Calculated properties

Calculations on RuAl2 (space group Pnma) with r²SCAN yield a cell volume per atom of 13.8 A^3/atom. Calculations on Y4AsSb3 (space group Cmmm) with PBEsol yield a cell volume per atom of 27.4 A^3/atom. With LDA, we obtain for Na2PbI4 (space group Cmmm) a cell volume per atom of 35.1 A^3/atom. With MACE-MPA-0 (machine-learned potential), we obtain for orthorhombic Rh2PtCuAl4 (space group C222) a cell volume per atom of 13.9 A^3/atom. Calculations on rhombohedral Ir4Bi4Se3S (space group R3) with SCAN+rVV10 yield a cell volume per atom of 20.2 A^3/atom. With rVV10, we obtain for ClI (space group P21/c) a cell volume per atom of 37.3 A^3/atom. Calculations on orthorhombic In3Al2P5 (space group Imm2) with PBEsol yield a cell volume per atom of 23.2 A^3/atom. Calculations on orthorhombic YRhNi (space group Imma) with r²SCAN+rVV10 yield a cell volume per atom of 16.1 A^3/atom. Calculations on monoclinic V2Al3 (space group C2/m) with r²SCAN yield a cell volume per atom of 14.3 A^3/atom. Calculations on MgHg4STe4 (space group Imm2) with PET-MAD-S 1.6 (machine-learned potential) yield a cell volume per atom of 32.8 A^3/atom. With OFR2, we obtain for Mn2N (space group P63/mmc) (+2.4% biaxial strain in the (0001) plane) a cell volume per atom of 8.9 A^3/atom. With BEEF-vdW, we obtain for orthorhombic cesium tetrafluoroaurate(III) (space group Immm) a cell volume per atom of 21.7 A^3/atom. Calculations on C16 NiZr2 (space group I4/mcm) with HSE06 yield a cell volume per atom of 18.2 A^3/atom. As measured, it has a volume of 18.47 Å³/atom (diffraction). Calculations on tetragonal TaAg2Cu3 (space group P4mm) (pressurized to 16 GPa) with TM yield a cell volume per atom of 13.1 A^3/atom. Calculations on wolframite-type nickel(II) molybdate (+2% (010) biaxial strain) with HSE06 (remark: not the ground state) yield a cell volume per atom of 10.8 A^3/atom. Calculations on NaCaAs (space group F-43m) with r²SCAN yield a cell volume per atom of 27.6 A^3/atom.